Calculated properties

formula	space group	system	experiment	theory	remark	net moment [μB/atom]
trigonal Rh2CoAl	#156	(11-20)-oriented surface, 5.4 Å slab	-	r2SCAN	-	0.86
hexagonal WCo5	#189	(10-10)-oriented surface, 7.5 Å slab	-	HSE06	doubtful: the cells may be in different spin or electronic states, so their differences needn't come from the stated change	1.43
orthorhombic YNiO3	-	(100)-oriented surface, 11.0 Å slab	-	r2SCAN+rVV10	-	0.20
MnPd4	I4/m	(110) surface, 4.3 Å film	-	PBEsol	not the ground state	0.98
monoclinic Fe6Ga2Al	#12	(100)-oriented surface, 3.9 Å slab	-	HSE06	doubtful: the cells may differ in a second way, such as a distortion that only some of them made, so their differences needn't come from the stated change	1.98
trigonal SrIrRhO6	#149	-	-	r2SCAN-L	-	0.23
Ba2CuP2O8	C2/m	-	-	HISS	not the ground state	0.08
monoclinic MnAu6Ag2	#12	-	-	LDA	-	0.47
tetragonal ZrMn2B2	#139	(100)-oriented surface, 10.1 Å slab	-	HSE06	-	1.06
cubic GdPdBi	#216	(110)-oriented surface, 4.7 Å slab	-	HSE06	-	2.33
Ca2Ru3O8	C2/m	-	-	PBEsol	-	0.11
monoclinic Co2PtNi2	#12	(001)-oriented surface, 12.1 Å slab	-	HSEsol	doubtful: the run may have ended in a false, metastable or unconverged electronic or spin state	1.25
rhombohedral NbCo3	#166	(0001)-oriented surface, 8.2 Å slab	-	PBEsol	-	0.56
VSn3S3Se5	Pm	sheet, 2 layers	-	r2SCAN+D3(BJ)	-	0.08
hexagonal Gd2O3	P-3m1	(11-20) surface, 3.7 Å film	-	HSE06	-	2.80
tetragonal CaMnSb2	#129	-	-	HSE06	not the ground state	1.12
tetragonal BaMnFeP2	#119	-	-	BEEF-vdW	doubtful	0.21
monoclinic Pt5Ni4	#12	-	-	HISS	-	0.69
Fe2PtPdNi2	P4/mmm	(101) surface, 10.2 Å film	-	HISS	doubtful: the cells may be in different spin or electronic states, so their differences needn't come from the stated change	1.49
orthorhombic Sc2MnRh3	#65	-	-	HSEsol	-	0.77
monoclinic Ni2Cu3Ag3Al2	#6	-	-	WC	-	0.04
tetragonal Co2CuAl3	#123	(110)-oriented surface, 10.0 Å slab	-	WC	-	0.11
tetragonal Mn2CrGeN	#140	(100)-oriented surface, 7.8 Å slab	-	r2SCAN	-	2.07
cubic NbRhSb	#216	(110)-oriented surface, 6.5 Å slab	-	PBEsol	-	0.00
monoclinic GdMnSb2O8	#3	-	-	PBEsol+U	-	0.92
orthorhombic TiMoCo6	#25	-	-	PBEsol	-	0.21
cubic CeSb	#225	-	saturation moment per atom 1 μB (field-aligned paramagnetic phase above the 1/3 plateau, single crystal, SQUID magnetometry)	HSE06	-	0.50
tetragonal VWO5	#85	-	-	HSE06	-	0.14
tetragonal ScMnCo2C	#123	-	-	HSE06	-	1.20
Ir3Co4	I4/mmm	(101) surface, 7.9 Å film	-	PBEsol	-	0.97
monoclinic VSi2O6	#15	(001)-oriented surface, 7.5 Å slab	-	HSE06	-	0.11
zircon-type GdCrO4	-	-	saturation moment per atom 1.312 μB (powder, 4 K, SQUID magnetometry at 9 T)	PBEsol+SOC	-	1.33